Simulation summary

Task: estimate the DFT (LDA) result for Sr2CuTeO6 (space group I4/m).
Answer: net spin moment 0.10 μB per atom

Q: What does vdW-DF2 give for KNp2Te6 (space group Immm) (+1% biaxial strain in the (001) plane) (remark: doubtful: the k-mesh, or the interpolation on it, may be too coarse)?
A: The net spin moment is 0.70 μB per atom.

Q: What does DFT (LDA) give for Cr3Co (space group Pm-3n) (+1.6% uniaxial strain along [001])?
A: The net spin moment is 0.18 μB per atom.

Q: What does PBEsol+SOC give for CoNi2In3 (space group P-3m1)?
A: The net spin moment is 0.11 μB per atom.

Task: estimate the r2SCAN+rVV10 result for FePd₃Cu (space group Cmcm).
Answer: net spin moment 0.83 μB per atom

Task: estimate the LAK result for Mn₂IrCo₂PdGa₂ (space group P4̄m2) (at 4 GPa).
Answer: net spin moment 1.21 μB per atom

Task: estimate the PBEsol+SOC result for URuGa₅ (space group P4/mmm) (remark: not the ground state; doubtful).
Answer: net spin moment 0.10 μB per atom

Q: What does PBEsol+SOC give for CmO2 (space group Fm-3m) (-1.5% biaxial strain in the (111) plane)?
A: The net spin moment is 1.86 μB per atom.

Task: estimate the PBEsol+SOC result for TlNiAlF₆ (space group P312).
Answer: net spin moment 0.22 μB per atom

Task: estimate the DFT-HSE06 result for Pb₂V₃O₈ (space group C2/m) (same cell size and shape as Pb₂Ti₃O₈).
Answer: net spin moment 0.23 μB per atom

Task: estimate the DFT-PBEsol result for LaCoNb2O7Br (space group P4/mmm).
Answer: net spin moment 0.24 μB per atom

Q: What does rev-vdW-DF2+SOC give for Ti₂VS₂Se₄ (space group P3m1)?
A: The net spin moment is 0.07 μB per atom.

Task: estimate the DFT-PBEsol result for TiBi₂FeO₆ (space group R3̄) ((0001) in-plane biaxial strain of +3%, no out-of-plane cell relaxation).
Answer: net spin moment 0.40 μB per atom

Task: estimate the DFT-PBEsol result for Ta₄FeCu₃ (space group Pmmm).
Answer: net spin moment 0.11 μB per atom

Task: estimate the DFT-r2SCAN result for FeIr₂ (space group P3̄m1) (↑↑↓) (remark: doubtful: the run may have ended in a false, metastable or unconverged electronic or spin state).
Answer: net spin moment 0.00 μB per atom

Q: What does DFT-HSE06 give for Co₂AlSi (space group Fm3̄m) (antiferromagnetic order between adjacent (001) planes)?
A: The net spin moment is 0.00 μB per atom.

Q: What does DFT-PBEsol give for TiNi7 (space group P-6m2)?
A: The net spin moment is 0.16 μB per atom.

Q: What does DFT-PBEsol give for Co₄PtNi (space group Pmm2)?
A: The net spin moment is 1.28 μB per atom.

Task: estimate the DFT (LDA) result for Mn₂CoIn (space group F4̄3m) (remark: doubtful).
Answer: net spin moment 0.50 μB per atom
In the lab, it shows a saturation moment per atom of 0.475 μB (polycrystal, 5 K, SQUID).

Q: What does WC give for CaMoF₆ (space group Fm3̄m)?
A: The net spin moment is 0.25 μB per atom.

Task: estimate the OFR2 result for Fe4IrCoGe2 (space group P-4m2).
Answer: net spin moment 1.28 μB per atom

Task: estimate the DFT-HSE06 result for Fe₂Co₂Cu₅Au₃ (space group Cm) ((001) in-plane biaxial strain of -1.5%, no out-of-plane cell relaxation).
Answer: net spin moment 0.86 μB per atom

Task: estimate the DFT-PBEsol result for NbMnNiAl (space group F-43m) (on the lattice of NbMnIrAl).
Answer: net spin moment 0.00 μB per atom

Q: What does mBEEF give for Fe₁₄CoCd (space group Cmmm) ((001) in-plane biaxial strain of +2.4%)?
A: The net spin moment is 2.47 μB per atom.

Q: What does DFT-PBEsol give for VSn₄ (space group I4̄2m)?
A: The net spin moment is 0.00 μB per atom.

Task: estimate the WC result for Fe₅Co₆Ga (space group Cmmm) (+0.75% [001]/[010] shear strain).
Answer: net spin moment 1.91 μB per atom

Task: estimate the DFT (LDA) result for FePd₄ (space group I4/m) (120° spiral magnetic order).
Answer: net spin moment 0.00 μB per atom

Task: estimate the DFT-r2SCAN result for Co2Ru4Ni6Cu3 (space group C2/m) (-2.25% uniaxial strain along [010], other dimensions held).
Answer: net spin moment 0.46 μB per atom

Q: What does DFT-PBEsol give for Cr₂Fe₃Co₂ (space group Cm)?
A: The net spin moment is 1.05 μB per atom.

Task: estimate the DFT-PBEsol result for Ce₂NOCl (space group P3m1) (P3m1 ordering, 100% unlike pairs).
Answer: net spin moment 0.40 μB per atom

Q: What does DFT (LDA) give for Rh₅PtNi₄ (space group P3m1)?
A: The net spin moment is 0.33 μB per atom.

Q: What does DFT-r2SCAN give for U3O8 (space group Cmmm) (+0.75% biaxial strain in the (010) plane)?
A: The net spin moment is 0.18 μB per atom.